crystal; symmetry; case; functional; calculated smallest direct gap [eV]; experimental value
zircon-type VLuO4; I4_1/amd, #141; r2SCAN-optimized structure; an optimally tuned hybrid with spin-orbit coupling; 5.11; band gap 3.87 eV (luminescence excitation spectra)